DFT-PBE run on nickel finished: C12 = 158.4 GPa, C44 = 131.3 GPa, largest atomic spin magnetic moment = 0.662 μB, Poisson's ratio (Voigt–Reuss–Hill average) = 0.293, aggregate compressional wave velocity VP = 6.015 km s⁻¹, polycrystalline shear wave velocity = 3.257 km s⁻¹; vs experiment: C12 155 GPa (single crystal, mean of published measurements), C44 124 GPa (298 K), ordered moment 0.6 μB (for Ni, reduced to saturation at 0 K), Poisson's ratio 0.32 (fcc, polycrystal), longitudinal speed of sound 5850 m/s, transverse speed of sound 2929 m/s (293 K, unmagnetized, soft)
DFT-PBE run on bcc Fe in Im-3m finished: C12 = 144.4 GPa, C44 = 97.02 GPa, largest atomic spin magnetic moment = 2.194 μB; vs experiment: C12 135.44 GPa (single crystal, 300 K), C44 118 GPa (cubic, single crystal, 298 K, adiabatic), ordered moment 2.18 μB (for Fe, net of 3d and 4s parts, neutron diffraction)
DFT-PBE run on cobalt in Fm-3m, #225 finished: C12 = 173.7 GPa, C44 = 142.6 GPa, largest atomic spin magnetic moment = 1.687 μB, Poisson's ratio (Voigt–Reuss–Hill average) = 0.296, aggregate compressional wave velocity VP = 6.232 km s⁻¹, polycrystalline shear wave velocity = 3.353 km s⁻¹; vs experiment: C12 160 GPa (298 K), C44 92 GPa (298 K), Poisson's ratio 0.337 (β (fcc), 298 K); Co (P63/mmc): longitudinal speed of sound 5.73 km/s (298 K), transverse speed of sound 3.1 km/s (293 K); Co (cubic close-packed (fcc), nanocrystalline, Fm-3m): ordered moment 1.8 μB (film, 21.6 nm, for Co, 300 K, SQUID magnetometry)